Simulation summary

At the SOGGA level, monoclinic Ru<sub>5</sub>Ge (space group P2/m, monoclinic) (-1% axial strain in the [010] direction) shows a calculated band gap of 0.00 eV.

At the DD-PBE0 level, cotunnite-type CaH<sub>2</sub> shows a calculated band gap of 4.58 eV.

According to DFT-r2SCAN, ZrGe2 (space group Cmcm) has a calculated band gap of 0.00 eV. In the lab, it shows a band gap of 0 eV (oC12 (ZrSi2), a metal, no gap).

According to DFT-PBEsol, monoclinic Bi<sub>2</sub>Se<sub>3</sub> (space group P2<sub>1</sub>/m, monoclinic) (-4.5% biaxial strain parallel to (100)) has a calculated band gap of 0.77 eV. When unstrained Bi2Se3 (tetradymite, R-3m) is measured, the band gap is 0.27 eV (298 K).

According to DFT-HSE06, trigonal B<sub>3</sub>PAsSb (space group P3m1, trigonal) (+1.6% strain along the [0001] axis, no transverse cell relaxation) has a calculated band gap of 1.04 eV.

At the HISS+SOC level, tetragonal LaNb<sub>2</sub>Al<sub>4</sub> (space group I4/mmm, tetragonal) shows a calculated band gap of 0.00 eV.

At the DFT (LDA) level, monoclinic SrGe<sub>2</sub>Br<sub>5</sub>Cl (space group Cm, monoclinic) shows a calculated band gap of 2.36 eV.

At the WC level, CaF2 (space group Fm-3m) (-2% uniaxial strain along [110]) shows a calculated band gap of 7.30 eV. In experiments on unstrained CaF2 (Fm-3m), the band gap is 11.8 eV.